Simulation summary

crystal	space group	system	functional	remark	result	lab value
tetragonal MnO4Pb2	P-421c, tetragonal	-	r2SCAN	-	lattice constant a 12.886 Å; lattice constant c 5.128 Å	a = 12.773, c = 5.142 Å (diffraction)
Ga4SnSe7	Pc	-	HSE06+D3	D3 may have made this false	lattice constant a 7.539 Å; lattice constant b 6.586 Å; lattice constant c 12.907 Å; cell angle β 106.53 degrees	a = 7.577, b = 6.666, c = 13.023 Å (293 K, X-ray diffraction, on the paper's own axes)
monoclinic CuMnO2	C2/m, monoclinic	at the r2SCAN+U geometry	HSE06	-	calculated band gap 1.91 eV	-
V2AlC MAX phase	P63/mmc	-	RPBE	-	bulk modulus 164 GPa	bulk modulus = 201 GPa (MAX phase)
hexagonal Ni5Pr	P6/mmm, hexagonal	-	vdW-DF-cx	4f moments left out	net moment 0.23 μB per atom	-
corundum-type vanadium trioxide	-	-	BEEF-vdW	in its own antiferromagnetic order	net moment 0.00 μB per atom	-
cubic europium (Eu)	Im-3m, cubic	-	r²SCAN+D3	in the listed cell's axes, as a mean over any domains of the calculated Cmme structure	elastic constant C11 22.5 GPa; elastic constant C12 12.9 GPa; elastic constant C13 12.9 GPa; elastic constant C33 22.5 GPa; elastic constant C44 17.1 GPa; elastic constant C66 17.1 GPa	-
trigonal SSeZr	P3m1, trigonal	-	r²SCAN0	-	calculated least direct gap 2.96 eV	-
trigonal Bi4GeTe7	P-3m1, trigonal	lattice parameters and atomic positions from r2SCAN+rVV10	r²SCAN+rVV10 with independent particles and HSE06's gap, where absorption reaches 1 per μm	-	calculated optical gap 1.08 eV	band gap = 0.21 eV (powder, temperature dependence of resistivity in the intrinsic region)
cubic cesium hexaiodostannate(IV) (Cs2SnI6)	Fm-3m, cubic	-	rev-vdW-DF2	-	volume 43.6 Å³ per atom	volume = 43.67 Å³/atom (293 K, diffraction)
B1 ytterbium monotelluride	-	-	LDA	-	energy of formation -1.58 eV per atom	-
monoclinic calcium tetraborate (CaB4O7)	P21/c, monoclinic	-	B3LYP	-	lattice constant a 7.934 Å; lattice constant b 9.913 Å; lattice constant c 14.543 Å; cell angle β 120.62 degrees	-
A15 triniobium germanide	-	-	HSE06+D3	-	net moment 0.18 μB per atom	-
cubic perovskite potassium manganese trifluoride	Pm-3m, cubic	-	MS2	-	bulk modulus 69 GPa	bulk modulus = 63.22 GPa (perovskite, single crystal, 298 K, isothermal, ultrasonic pulse)
θ-Al13Fe4	C2/m, monoclinic	-	PBE+D3	-	spin moment of Fe 0.00 μB	-
monoclinic Li2SO4·H2O	P21, monoclinic	-	HSE06+D3	of the electrons alone, at long wavelengths	refractive index 1.47; birefringence 0.0325	refractive index = 1.4765 (at 589 nm, middle principal value), size of the birefringence = 0.025 (single crystal, at 532 nm)
δ-tungsten monocarbide	-	-	PET-MAD (a learned potential that was trained on r²SCAN), at its own relaxed structure and not DFT's	-	energy of formation -0.18 eV per atom	formation enthalpy = -38.1 kJ/mol (hexagonal, 298 K, error above 10%)
Ta3N5	Cmcm	-	r²SCAN+rVV10	-	energy of formation -1.32 eV per atom	formation enthalpy = -849.8 kJ/mol (powder, high-temperature oxide melt drop solution calorimetry)
T′-neodymium copper oxide	I4/mmm, tetragonal	-	PBE0	the highest of several in any direction	LO phonon at Γ 616 cm⁻¹	-
half-Heusler zirconium nickel stannide	-	-	HSEsol	-	calculated band gap 0.61 eV	band gap = 0.45 eV (half-Heusler, single crystal, optical reflectivity with Kramers-Kronig analysis)
monoclinic gallia	-	-	vdW-DF2	-	bulk modulus 140 GPa	bulk modulus = 182.6 GPa (single crystal, resonant ultrasound spectroscopy)
kagome Bi5CsTi3	-	-	PBEsol	-	bulk modulus 28 GPa	-
wurtzite cadmium(II) selenide	-	-	LDA	-	energy of formation -0.55 eV per atom	formation enthalpy = -142.3 kJ/mol (α, 298.15 K, third law evaluation, transpiration vapour pressure)
monoclinic osmium(VIII) oxide (OsO4)	C2/c, monoclinic	-	vdW-DF-cx	-	lattice constant a 9.718 Å; lattice constant b 4.636 Å; lattice constant c 8.886 Å; cell angle β 116.75 degrees	-
monoclinic nickel(II) tungstate (NiWO4)	P2/c, monoclinic	-	PBEsol	-	energy of formation -1.71 eV per atom	formation enthalpy = -1128.8 kJ/mol (monoclinic, 298 K)
hexagonal AgGdGe	P-62m, hexagonal	-	LAK	-	longitudinal speed of sound 4.20 km/s; transverse speed of sound 2.47 km/s; Debye temperature 289 K	-
chalcopyrite silver aluminium telluride	-	-	r²SCAN, corrected for spin-orbit coupling	-	energy of formation -0.43 eV per atom	-
LiSrBO3	P21/c	-	PBEsol	-	energy of formation -2.70 eV per atom	-
antifluorite lithia	-	-	BEEF-vdW	-	isotropic shear modulus 70.3 GPa; isotropic Young's modulus 164 GPa; isotropic Poisson's ratio 0.168; elastic constant C11 204 GPa; elastic constant C12 21.6 GPa; elastic constant C13 21.6 GPa	Young's modulus = 140 GPa (ceramic), C11 = 216 GPa, C12 = 21.5 GPa (300 K, inelastic neutron scattering)
rhombohedral calcium subnitride (Ca2N)	R-3m, rhombohedral	-	LAK	-	lattice constant a 3.609 Å; lattice constant c 19.364 Å	a = 3.638 Å (anti-CdCl2 type)
orthorhombic Cs2Ge3Se8Zn	P212121, orthorhombic	-	vdW-DF-cx	-	lattice constant a 7.547 Å; lattice constant b 12.317 Å; lattice constant c 17.696 Å	a = 7.576, b = 12.619, c = 17.654 Å (293 K, diffraction, on the paper's own axes)
half-Heusler HfPtSn	-	-	BEEF-vdW	-	calculated least direct gap 1.82 eV	-